Calculated properties

Measurements on V2O3 (R-3c) find a volume of 9.86 Å³/atom (diffraction). At the r2SCAN+U level, orthorhombic V2O3 (#61) shows a volume of 10.0 Å³ per atom.
At the r2SCAN+rVV10 level, triclinic SeF (#1) shows a volume of 20.4 Å³ per atom.